First-principles data

Compound  Space group  System  Method  Remark  ΔEf [eV/atom]  lab value
Ta2Te3  C2/m  -  HSE06+D3(BJ)  doubtful: it includes the strain energy of another functional's geometry  -0.4  -
HfBaS3  No. 167  -  DFT (PBEsol)  -  -1.9  -
Sn2HgZnCu4Se6Te2  No. 8  -  GAM  doubtful: it includes the strain energy of another functional's geometry  -0.1  -
BiIn2Sr  No. 59  -  DFT (PBEsol)  -  -0.4  -
beta-MoZnO4  -  -  hybrid DFT (HSE06)  -  -1.8  MoZnO4 (P-1): formation enthalpy -1139.7 kJ/mol
Mg5Se4Te  No. 87  -  DFT (PBEsol)  -  -1.2  -
ZrGe3O8  No. 3  -  SCAN  doubtful: it includes the strain energy of another functional's geometry  -2.3  -
Cd3Zn5Te8  No. 1  -  DFT (r2SCAN)  doubtful: it includes the strain energy of another functional's geometry  -0.4  -
VZrHfSe6  No. 146  -  r²SCAN+D3(BJ)-ATM  doubtful: it includes the strain energy of another functional's geometry  -1.3  -
Mn2CdBr6  No. 162  ultrathin sheet, layer count 1  r²SCAN+rVV10  -  -1.3  -
Ga2In2Mg  No. 127  -  hybrid DFT (HSE06)  doubtful: it includes the strain energy of another functional's geometry  0.0  -
WBaO4  No. 11  -  hybrid DFT (HSE06)  -  -2.6  WBaO4 (I41/a): formation enthalpy -402 kcal/mol (298 K)
Hf3V2S10  C2/m  sheet, 1 layer  MACE-MPA-0 (machine-learned potential)  doubtful: it includes the strain energy of another functional's geometry  -1.3  -
In5Hf2  No. 127  -  r²SCAN+SOC  -  -0.3  -
TiNbMo4  Cmmm  -  DFT (PBEsol)  -  -0.2  -
Mg2Zn4GeO8  I4/mmm  -  DFT (LDA)  doubtful: it includes the strain energy of another functional's geometry  -2.1  -
MgZnW2N4  Imm2  -  PET-OMAD-S (machine-learned potential)  -  -0.8  -
Ag3AsO4  R3c  -  MACE-MPA-0 (machine-learned potential)  -  -0.8  Ag3AsO4 (P-43n): formation enthalpy -634 kJ/mol, or -0.8214 eV/atom (powder, 298 K, tabulated standard enthalpy)
Pt4SrSb6  No. 15  -  DFT (r2SCAN)  -  -0.7  -
PdPt2Fe3  No. 123  -  MS-PBEl  doubtful: it includes the strain energy of another functional's geometry  -0.3  -
TiZnO3  No. 2  -  SevenNet-l3i5 (machine-learned potential)  -  -2.3  TiZnO3 (R-3): formation enthalpy -309.1 kcal/mol (298 K)
Bi4SeS2Te3  No. 6  -  r²SCAN+D3(BJ)  -  -0.4  -
ScLuCl4Br2  No. 5  -  DFT (LDA)  -  -2.3  -
Co3Zn  P4/mmm  -  PET-OMat-S (machine-learned potential)  -  0.0  -
ZnMgO2  No. 129  -  mBEEF  doubtful: it includes the strain energy of another functional's geometry  -2.2  -
W2TaS4Te2  No. 8  -  rev-vdW-DF2  -  -0.7  -
TiHfN2  No. 12  -  PET-OMat-S (machine-learned potential)  -  -1.8  -
InTi5  No. 38  -  hybrid DFT (HSE06)  doubtful: it includes the strain energy of another functional's geometry  0.0  -
AlPdMg3  No. 59  -  LAK  doubtful: it includes the strain energy of another functional's geometry  -0.3  -
Y4Zn3Al  R-3m  -  TM  doubtful: it includes the strain energy of another functional's geometry  -0.4  -
Zn2Zr4S  No. 12  -  PET-OMAD-S (machine-learned potential)  -  -0.7  -
AgCeAs2  No. 129  -  DFT (PBEsol)  -  -0.8  -